At the r2SCAN level, Ni1 Pd1 Ru6 Si4 (#6) (remark: doubtful: it includes the strain energy of another functional's geometry) shows an energy of formation of -0.40 eV per atom. According to PBEsol, La1 O8 V2 Y1 (#119) has a mean electron mass of 1.16 electron masses. At the PBE level, cubic lanthanum gallium oxide shows a volume of 12.0 Å³ per atom. In the lab, LaGaO3 (Pnma) shows a volume of 11.78 Å³/atom (diffraction). According to MEAM (force field), Cu (copper) (#225) has a shear modulus (Hill average) of 51.51 GPa, a Young's modulus (Hill average) of 137.9 GPa, an elastic constant C11 of 176.4 GPa, an elastic constant C12 of 125.3 GPa, an elastic constant C44 of 82.07 GPa and a Poisson's ratio (Hill average) of 0.339. When it is measured, the shear modulus is 48.3 GPa (fcc), the Young's modulus is 124 GPa (fcc), the C11 is 170.2 GPa (single crystal), the C12 is 123 GPa (fcc, single crystal, 298 K), the C44 is 75.3 GPa (fcc) and the Poisson's ratio is 0.33 (fcc, approximate). At the PBE level, ordered Cd0.5Zn0.5Te (#115) (-3% (001) biaxial strain) shows a mean electron mass of 0.07 electron masses. According to LDA, W3VS8 (P-6m2) (-2.25% biaxial strain in the (0001) plane, other dimensions held) (remark: doubtful: the run may have ended in a false, metastable or unconverged electronic or spin state) has a net moment of 0.00 μB per atom. At the PET-OMat-S (machine-learned potential) level, As6 Co1 Te2 (#189) (remark: without LO-TO splitting) shows a top optical phonon of 176 cm⁻¹. At the PBEsol level, Al1 Cu1 Pt2 (#123) shows a density of states within about 0.2 eV of the Fermi level of 0.181 states/eV per atom and a mean Fermi velocity of 6.110 10⁵ m/s. According to LDA, C (carbon) (#206) has a volume of 5.4 Å³ per atom. In the lab, C (Fd-3m) shows a volume of 5.67 Å³/atom (303 K, diffraction). According to LAK, rock salt indium(II) telluride has a density of states within about 0.2 eV of the Fermi level of 0.518 states/eV per atom. At the PBEsol level, ordered In0.5Ga0.5Sb (#156) (-3% (10-10) biaxial strain) shows a calculated band gap of 0.00 eV. When unstrained In0.5Ga0.5Sb (alloy, F-43m) is measured, the band gap is 0.34 eV. According to LDA, B20 cobalt monogermanide has a lowest optical phonon at the zone centre (negative if imaginary) of 143.1 cm⁻¹. At the WC level, a nanosheet of Bi2 Mn1 Te4 (isotropic in-plane strain of +6%) shows a net moment of 0.71 μB per atom. According to PBE, TiSi2O6 (C222) (at 6 GPa) has a longest distance from O to its first shell of neighbours of 1.794 Å and a change in volume of -5.248 %. At the PBEsol level, N2 P2 Si3 (#11) (in the unit cell of Ge3N2P2) shows a lowest optical phonon at the zone centre (negative if imaginary) of -66.24 cm⁻¹. At the PBEsol level, Be2 Cd1 Te3 (#21) shows an energy of formation of -0.17 eV per atom. At the PBEsol level, TiS (titanium monosulphide) (#187) (+1% axial strain in the [0001] direction) (remark: doubtful) shows a density of states within about 0.2 eV of the Fermi level of 0.182 states/eV per atom. At the GFN1-xTB (tight binding) level, 2H-tungsten(IV) selenide shows a shear modulus (Hill average) of 40.08 GPa, a Young's modulus (Hill average) of 96.74 GPa, an elastic constant C11 of 183.2 GPa, an elastic constant C12 of 24.10 GPa and an elastic constant C13 of 11.90 GPa. In the lab, WSe2 (P63/mmc) shows a Young's modulus of 258.6 GPa (monolayer). According to SevenNet-l3i5 (machine-learned potential), TaN (tantalum(III) nitride) (#187) (in the unit cell of WN) has a lowest optical phonon at the zone centre (negative if imaginary) of 396.1 cm⁻¹. At the r2SCAN level, Cl2 I1 K3 (#187) (P = 4 GPa) shows a mean electron mass of 0.43 electron masses. According to MACE-MPA-0 (machine-learned potential), Hf1 N6 Nb4 Ta1 (#156) (remark: without LO-TO splitting) has a top optical phonon of 547 cm⁻¹. At the PBEsol level, Ta1 W1 (#221) shows a density of states within about 0.2 eV of the Fermi level of 0.720 states/eV per atom and a mean Fermi velocity of 6.867 10⁵ m/s. At the r²SCAN+rVV10 level, Al1 Sb1 Te3 (#160) (remark: doubtful) shows a density of states within about 0.2 eV of the Fermi level of 0.064 states/eV per atom. According to PBE, ordered Sc0.8In0.2N (#12) (remark: doubtful: it includes the strain energy of another functional's geometry) has an energy of formation of -1.65 eV per atom. At the PBEsol level, O5 P1 W1 (#62) (-1% axial strain in the [010] direction) shows a lattice constant a of 11.25 Å, a lattice constant b of 5.270 Å, a lattice constant c of 6.676 Å, a density of 4.947 g/cm³, a mean distance to the nearest neighbour of 1.623 Å and a shortest distance from O to its first shell of neighbours of 1.523 Å. As measured, O5 P1 W1 (Pnma) has a = 11.188, b = 5.228, c = 6.558 Å (single crystal, single-crystal X-ray diffraction at room temperature, on the paper's own axes). At the PBEsol level, a nanosheet of TiOCl (titanium(III) oxide chloride) (isotropic in-plane strain of -2.4%) shows a mean distance to the nearest neighbour of 2.093 Å, a height between the outermost atoms of 5.064 Å, a shortest distance from Cl to its first shell of neighbours of 2.380 Å and a longest distance from Cl to its first shell of neighbours of 2.380 Å. At the PBE level, Mg14 Na1 Nb1 (#187) shows a density of states within about 0.4 eV of the Fermi level of 0.544 states/eV per atom. At the SevenNet-0 (machine-learned potential) level, ordered AlAs0.5Sb0.5 (#160) ((10-10) biaxial strain, ε_∥ = +2.4%, ε_⊥ = 0) shows an energy relative to the unstrained cell of 11.40 meV/atom and a mean in-plane stress, positive in tension of 2.695 GPa. At the r2SCAN level, C1 Mo1 N3 Ta1 W2 (#156) shows a density of states at the Fermi level of 0.292 states/eV per atom. According to optB88-vdW, K2PtF6 (potassium hexafluoroplatinate) (#164) has a volume of 14.3 Å³ per atom. In the lab, it shows a volume of 14.81 Å³/atom (diffraction). According to LAK, Ca4 O6 Pd1 (#167) (-2.4% (0001) biaxial strain) has a volume of 12.6 Å³ per atom. At the PBE level, Pb2 S3 Sn1 (#139) shows a density of 6.594 g/cm³, a mean distance to the nearest neighbour of 2.940 Å, a lattice constant a of 4.212 Å, a lattice constant c of 17.86 Å and a mean distance from the Pb site to its 6 nearest neighbours of 2.988 Å.